Computed values

At the HSE06 level, tetragonal AsKMg (P4/nmm, tetragonal) shows a calculated VBM–CBM gap of 1.93 eV.
According to r2SCAN+rVV10, triclinic CCl$_8$Zr (P-1, triclinic) (nonmagnetic calculation) has a calculated VBM–CBM gap of 4.01 eV.
At the r2SCAN+U level, monoclinic CoKO$_2$ (P2$_1$/c, monoclinic) shows a calculated VBM–CBM gap of 1.74 eV.
According to HSE06, orthorhombic calcium magnesium silicide (CaMgSi) (Pnma, orthorhombic) has a calculated VBM–CBM gap of 0.29 eV. Experiment gives it a band gap of 0.26 eV (photoemission).
At the r2SCAN+U level, tetragonal Cl$_5$KMnRb (P4/nmm, tetragonal) shows a calculated VBM–CBM gap of 1.26 eV.
According to HSE06, monoclinic LiMo$_3$NS$_5$ (Cm, monoclinic) has a calculated VBM–CBM gap of 1.28 eV.
At the HSE06 level, CsCaAlF6 (F-43m) shows a calculated VBM–CBM gap of 9.48 eV.
According to r²SCAN, cubic Ca$_3$Ir$_4$Sn$_4$ (I-43m, cubic) has a calculated VBM–CBM gap of 0.00 eV.